Calculated properties

We ran GGA-PBEsol on AlGaScInO6 (space group R3, rhombohedral) and found that its electron effective mass m* is 0.34 m_e.
We ran GGA-PBE on orthorhombic NiGe (space group Pnma, orthorhombic) and found that its lattice parameter a is 5.394 Å, its unit cell dimension b is 3.477 Å, its unit-cell edge length c is 5.840 Å, its theoretical density is 7.963 g/cc, its average nearest-neighbor distance is 2.353 Å and its shortest Ge–neighbor distance in the first coordination shell is 2.353 Å. In the lab, it shows a = 5.4, b = 3.45, c = 5.85 Å (powder, X-ray diffraction, on the paper's own axes).
We ran LDA (VWN) on ZrSiC2 (space group P63mc, hexagonal) and found that its computed band gap is 0.79 eV.
When Mg5Se4Te (space group I-4m2, tetragonal) is calculated with PET-MAD-S 1.6 (machine-learned potential), the elastic modulus C44 is 24.50 GPa, the Voigt-Reuss-Hill Poisson ratio ν_VRH is 0.332, the aggregate compressional wave velocity VP is 4.468 km s⁻¹, the polycrystalline shear wave velocity is 2.240 km s⁻¹ and the θD from the mean sound velocity is 247.1 K.